DFT-LDA predicts that K2MgBrClI2 (No. 71) has a volume of 30.8 Å3/atom.
HSE06 hybrid DFT predicts that the strontium zirconium oxide Sr6ZrO8 (No. 225) (at p = 4 GPa) has a volume of 16.7 Å3/atom.
MACE-MPA-0 (machine-learned potential) predicts that stannite Cu2HgGeS4 has a volume of 20.5 Å3/atom. When Cu2HgGeS4 (I-42m) is measured, the volume is 19.84 Å³/atom (diffraction).
r2SCAN meta-GGA predicts that cubic GaN (at p = 4 GPa) has a volume of 11.2 Å3/atom. When GaN (P63mc) at ambient pressure is measured, the volume is 11.52 Å³/atom (diffraction).
HSE06 hybrid DFT predicts that MgK2ZnH4F2 (No. 139) has a volume of 12.8 Å3/atom.
PET-OMat-S (machine-learned potential) predicts that Cs2TlInI4 (P2/m) has a volume of 52.1 Å3/atom.
MACE-MPA-0+D3(BJ) (machine-learned potential) predicts that the yttrium scandium copper oxide Y2ScCu3O6 (No. 12) has a volume of 14.6 Å3/atom.
r2SCAN meta-GGA gives the Ba-Zn-Pb compound Ba2ZnPb (No. 225) a volume of 37.3 Å3/atom.